DFT results

At the r2SCAN+D4 level, Sb2OSe2 (P4/nmm, No. 129) shows an E_form of -0.57 eV/atom. According to r2SCAN+rVV10, Na2BaSi4 (Ima2, No. 46) has an E_form of -0.24 eV/atom. At the DFT-LDA level, Zr3GaO (Cmcm, No. 63) shows an E_form of -1.57 eV/atom. At the r2SCAN+U level, Co8SbO4(PO4)3F4 (P1, No. 1) shows an E_form of -1.96 eV/atom. According to r2SCAN meta-GGA, Ho3Tl5 (Cmcm) has an E_form of -0.39 eV/atom. According to HSE06 hybrid DFT, ordered Ba0.125Ca0.875TiO3 (I-4m2, No. 119) has an E_form of -3.24 eV/atom. According to r2SCAN meta-GGA, 2H-BaMnO3 (P63/mmc) has an E_form of -2.62 eV/atom. According to r2SCAN meta-GGA, CaRh6Si3As (P-6m2, No. 187) has an E_form of -0.86 eV/atom. At the r2SCAN meta-GGA level, CuCd2GaS4 (Pmn21, No. 31) shows an E_form of -0.74 eV/atom. At the r2SCAN+rVV10 level, Cs3AgSn4 (Pmmn) shows an E_form of -0.36 eV/atom. At the r2SCAN meta-GGA level, Ta5Co (C2/m, No. 12) (NM calculation) shows an E_form of 0.00 eV/atom. According to r2SCAN meta-GGA, Zr54Cu (C2/m, No. 12) (NM calculation) has an E_form of 0.05 eV/atom. At the r2SCAN meta-GGA level, YHfSn (P4/nmm) shows an E_form of -0.63 eV/atom. At the r2SCAN meta-GGA level, Co2Ge3 (C2/c, No. 15) shows an E_form of 0.02 eV/atom. According to r2SCAN meta-GGA, Ti2HgN (P63/mmc, No. 194) has an E_form of -1.15 eV/atom. According to r2SCAN meta-GGA, Ti2GaSb3 (P-4m2, No. 115) has an E_form of -0.42 eV/atom. At the HSE06 hybrid DFT level, K3Tl(TeO3)2 (P-3, No. 147) shows an E_form of -1.31 eV/atom. According to r2SCAN meta-GGA, Sr2Rh3Ge (R-3m, No. 166) has an E_form of -0.53 eV/atom. At the r2SCAN meta-GGA level, fcc germanium (NM calculation) shows an E_form of 0.58 eV/atom. According to r2SCAN meta-GGA, La4RuSi5O18 (Pm, No. 6) has an E_form of -3.06 eV/atom. At the HSE06 hybrid DFT level, SrCa2In6O12 (P-6, No. 174) shows an E_form of -2.01 eV/atom. According to r2SCAN+rVV10, K2HoF5 (Pnma) has an E_form of -3.84 eV/atom. According to r2SCAN meta-GGA, LiNb2Te4 (P3m1) has an E_form of -0.63 eV/atom. At the r2SCAN+rVV10 level, In2SnS (I-42d, No. 122) shows an E_form of -0.29 eV/atom. According to DFT (PBEsol), YSn2 (Cmcm, No. 63) has an E_form of -0.69 eV/atom. In the lab, YSn2 (Cmcm) shows a formation enthalpy of -194.5 kJ/mol, or -0.6721 eV/atom (direct isoperibol calorimetry). At the r2SCAN0 level, Ba16O15F (Im-3m, No. 229) shows an E_form of -2.76 eV/atom. At the r2SCAN+rVV10 level, Te6O11Cl2 (Cmcm, No. 63) shows an E_form of -1.11 eV/atom. According to r2SCAN meta-GGA, Zr3Ga5 (Cmcm, No. 63) has an E_form of -0.67 eV/atom. According to r2SCAN meta-GGA, CrTi3V8O28 (R-3, No. 148) has an E_form of -2.65 eV/atom. At the r2SCAN meta-GGA level, La2Ga2Ge (Cmcm, No. 63) shows an E_form of -0.87 eV/atom. According to r2SCAN+rVV10, perovskite InCrO3 has an E_form of -2.17 eV/atom. At the DFT (PBEsol) level, ScRuSi (P-62m) shows an E_form of -0.95 eV/atom.